Q: What does SevenNet-l3i5 (machine-learned potential) give for Ag2ClF (space group P4/mmm)?
A: The volume is 19.1 Å³/atom.

Q: What does DFT-PBE give for In3AlN2P2 (space group P3m1)?
A: The volume is 19.7 Å³/atom.

Q: What does PBE+D3(BJ) give for cubic perovskite CsMgF₃ (-1.5% uniaxial strain along [111])?
A: The volume is 14.8 Å³/atom.

Q: What does SevenNet-0 (machine-learned potential) give for Ni1 Pd1 (space group R3̄m)?
A: The volume is 13.4 Å³/atom.

Task: estimate the DFT-PBE result for BAlSb2 (space group P-4m2).
Answer: volume 23.9 Å³/atom

Q: What does DFT-PBEsol give for Pb3 S4 Sn1 (space group Pm3̄m)?
A: The volume is 25.2 Å³/atom.

Task: estimate the DFT-PBEsol result for NiSi2 (space group Fm-3m).
Answer: volume 13.1 Å³/atom
As measured, it has a volume of 13.17 Å³/atom (diffraction).

Q: What does DFT-r2SCAN give for ZrTiSiGe (space group Pmm2)?
A: The volume is 17.2 Å³/atom.

Q: What does DFT-PBE give for A15 Ta3Si (space group Pm-3n) (-1.5% uniaxial strain along [110])?
A: The volume is 16.8 Å³/atom.

Q: What does CHGNet 0.3.0+D3(BJ) (machine-learned potential) give for Cu3AgBr4 (space group P-43m) (-1% biaxial strain in the (001) plane)?
A: The volume is 23.7 Å³/atom.

Task: estimate the DFT-PBEsol result for Ge1 N4 Sn2 (space group Pm).
Answer: volume 14.8 Å³/atom

Task: estimate the DFT-r2SCAN result for H4MnO2Br2 (space group C2/m) (+1% uniaxial strain along [010]) (remark: not the ground state).
Answer: volume 14.8 Å³/atom